DFT results

When IrSc3 [Pnma, #62] is calculated with r2SCAN meta-GGA, the density is 6.35 g/cm³, the energy above competing phases is 35 meV/atom, the cohesive energy is 5.45 eV/atom and the states at Fermi level is 0.60 per eV per atom.
When Zn3BeTe4 [P-43m] is calculated with a calculation of effective masses (r2SCAN on HSE06's structure, without spin-orbit coupling), the density-of-states mass of the electrons is 0.60 mₑ, the density-of-states mass of the holes is 1.80 mₑ, the mean hole mass is 0.54 mₑ, the electrons' least distance to the next band, among the states near their edge is 0.00 eV, the electron mass in the lightest direction is 0.25 mₑ and the electron mass in the heaviest direction is 0.25 mₑ.
When Sn2Ir2Ce [P4/nmm, #129] is calculated with r2SCAN meta-GGA (remark: the magnetic order is undecided), the largest atomic moment is 0.98 μB, the magnetisation is 0.00 T, the size of the spin polarisation at Fermi level is 0.00 % and the lead of parallel spins over the best other order is -1 meV per magnetic atom.
When CdAg2SiS4 [I-42m, #121] is calculated with r2SCANh, the calculated least direct gap is 2.22 eV, the calculated band gap with spin-orbit coupling is 2.06 eV, the density is 4.52 g/cm³ and the energy above competing phases is 15 meV/atom. Measurements on CdAg2SiS4 (Pmn21) find a band gap of 2.56 eV (powder, diffuse reflectance).
We ran AMSET without the carriers' screening of phonons (r2SCAN's bands fitted to HSE06's, with spin-orbit coupling) on MgHgSe2 [Pmn21] and found that its mobility of holes at 600 K by AMSET is 8 cm²/(V s), its peak power factor with holes at 600 K by AMSET is 4.4 μW/(cm K²), its Seebeck coefficient with 10¹⁹ holes per cm³ at 600 K by AMSET is 393 μV/K, its peak figure of merit with holes at 600 K for an assumed lattice is 0.24, its mobility of holes at 600 K by AMSET along the second-best axis is 4 cm²/(V s) and its rate at which polar phonons scatter holes in the pure crystal at 600 K is 320.6 per ps.
When InKTe2 [I4/mcm, #140] is calculated with r2SCAN meta-GGA, the shear modulus is 11.8 GPa and the Young's modulus is 29.2 GPa.
We ran HSE06 hybrid DFT on HgMgSi2P4 [I-4, #82] and found that its calculated least direct gap is 2.22 eV.
We ran r2SCAN+rVV10 on PN5S3F2 [R3m] and found that its bulk modulus is 12 GPa.
When Nb2InO6 [C2/m, #12] is calculated with r2SCAN meta-GGA, the calculated band gap is 0.0 eV.
When Zr5Al2C3 [R-3m] is calculated with anisotropic Eliashberg theory in r2SCAN, the superconducting temperature by anisotropic Eliashberg theory in r2SCAN is 0.7 K.
We ran HSE06 hybrid DFT on ordered ZnSe0.8S0.2 [R3m, #160] and found that its calculated band gap is 2.4 eV. Experimentally, ZnSe0.8S0.2 (P63mc) has a band gap of 2.84 eV (nanostructure, UV-vis absorption edge).
When Sr3ScB3O9 [R-3, #148] is calculated with r2SCAN meta-GGA, the lattice thermal conductivity along a at 300 K by the Boltzmann equation in r2SCAN is 1.78 W/(m K), the lattice thermal conductivity along b at 300 K by the Boltzmann equation in r2SCAN is 1.78 W/(m K), the lattice thermal conductivity along c at 300 K by the Boltzmann equation in r2SCAN is 2.34 W/(m K), the free path beyond which half of the heat is carried at 300 K by the Boltzmann equation in r2SCAN is 13.9 nm, the mean lattice thermal conductivity with one isotope of each element at 300 K by the Boltzmann equation in r2SCAN is 1.98 W/(m K) and the share of the heat-carrying phonons' scattering that is by four-phonon collisions at 300 K by the Boltzmann equation in r2SCAN is 9.1 %.